DFT results

## rhombohedral NbBiLi2O6 (R-3), -0.5% isotropic strain within the (0001) plane
GGA-PBE results
strain perpendicular to the (0001) plane: 0.431 %

## wolframite-type TaGaO4
HSE06@PBE results
theoretical direct band gap: 5.502 eV

## C15 LuFe2 (Fd-3m), spins ferromagnetic
SCAN results
magnetic moment: 1.30 μ_B/atom
measured: LuFe2 (Fd-3m): saturation moment per atom = 1 μB (upper end of the range 2.85-3.00 quoted from two earlier measurements)

## tetragonal ordered Ni3Ga0.5Al0.5 (P4/mmm), at 1.5 GPa
MACE-MPA-0 (machine-learned potential) results
volume per atom: 11.3 Å³ per atom

## Zn2SbBr (R-3m)
MACE-MPA-0 (machine-learned potential) results
formation enthalpy: -0.19 eV atom⁻¹

## tetragonal ordered Hf0.5Zr0.5N (P4/nmm), -2.4% isotropic strain within the (110) plane
GGA-PBEsol results
strain perpendicular to the (110) plane: 1.045 %

## NbMo2Se4 (C2/m), +1% uniaxial strain along [001]
GGA-PBE results
electronic density of states near the Fermi level (within about 0.2 eV): 0.607 states/eV per atom
strain energy: 0.611 meV per atom
applied uniaxial stress (σ > 0 for tension): 1.154 GPa

## rhombohedral AlMg (R-3m)
MACE-MPA-0 (machine-learned potential) results
bulk modulus K: 54 GPa

## monoclinic SnTiS2Se2 (Pm)
LDA results
electronic density of states near the Fermi level (within about 0.2 eV): 0.246 states/eV per atom

## monoclinic Ti2HfSiO8 (P2/m)
GGA-PBEsol results
formation enthalpy: -3.11 eV atom⁻¹

## La2Sc2SnSi (I4mm), -0.5% biaxial strain in the (001) plane
GGA-PBEsol results
electronic density of states near the Fermi level (within about 0.2 eV): 1.351 states/eV per atom
strain energy: 0.476 meV per atom
half-trace of the in-plane stress tensor (compression negative): -0.573 GPa

## monoclinic WSnO5 (Pm)
GGA-PBEsol results
remark: doubtful
average high-frequency dielectric constant: 5.810

## hexagonal ReMo2TiS8 (P-6m2)
LDA results
magnetic moment: 0.00 μ_B/atom

## tetragonal RuSrO3 (I4/mcm)
vdW-DF-C09 results
magnetic moment: 0.26 μ_B/atom
measured: RuSrO3 (Pnma): saturation moment per atom = 0.32 μB

## trigonal MoSnS2Se2 (P3m1), +1.6% isotropic strain within the (0001) plane
LDA (VWN) results
electronic density of states near the Fermi level (within about 0.2 eV): 0.248 states/eV per atom

## tetragonal ordered Zr0.5Hf0.5Se2 (P-4m2)
revPBE results
volume per atom: 24.5 Å³ per atom